At the r2SCAN+rVV10 level, tetragonal CuZnBeInSe<sub>4</sub> [I-4] shows a volume of 21.8 Å³ per atom. According to r2SCAN meta-GGA, orthorhombic CaYZn<sub>4</sub> [Immm] has a volume of 20.5 Å³ per atom. At the HSE06 hybrid DFT level, GeO [P212121] shows a volume of 15.8 Å³ per atom. At the r2SCAN+rVV10 level, orthorhombic Ba<sub>3</sub>TaAs<sub>3</sub>O [Pnma] shows a volume of 31.6 Å³ per atom. At the HSE06 hybrid DFT level, rhombohedral Al<sub>3</sub>O<sub>3</sub>(PO<sub>4</sub>) [R3m] shows a volume of 10.1 Å³ per atom. At the r2SCAN+rVV10 level, rhombohedral Sb<sub>2</sub>SeCl [R-3m] shows a volume of 30.0 Å³ per atom. At the r2SCAN meta-GGA level, orthorhombic Tm<sub>3</sub>Cu<sub>4</sub>Si<sub>4</sub> [Immm] shows a volume of 16.1 Å³ per atom. According to r2SCAN+rVV10, orthorhombic CsDyBeTe<sub>3</sub> [Cmcm] has a volume of 34.5 Å³ per atom. At the r2SCAN meta-GGA level, hexagonal BaSr<sub>2</sub>Y<sub>6</sub>O<sub>12</sub> [P-6] shows a volume of 15.0 Å³ per atom. At the r2SCAN meta-GGA level, B2 ZrRu shows a volume of 17.3 Å³ per atom. In experiments on it, the volume is 17.16 Å³/atom (diffraction). According to r2SCAN+rVV10, orthorhombic PtGeSe [Pca2<sub>1</sub>] has a volume of 18.4 Å³ per atom. When it is measured, the volume is 18.24 Å³/atom (diffraction). According to r2SCAN meta-GGA, Pm2Au5 [Ibam] has a volume of 21.9 Å³ per atom. According to r2SCAN+rVV10, Cd2GeSe4 [I-4] has a volume of 26.4 Å³ per atom. According to r2SCAN meta-GGA, rhombohedral MgPt<sub>3</sub>Ga<sub>3</sub> [R3m] has a volume of 16.1 Å³ per atom. According to r2SCAN meta-GGA, cubic TiBe [Pm-3m] has a volume of 12.6 Å³ per atom. At the GGA-PBEsol level, monoclinic Sc<sub>6</sub>TeSe<sub>3</sub> [P2<sub>1</sub>/m] shows a volume of 21.5 Å³ per atom.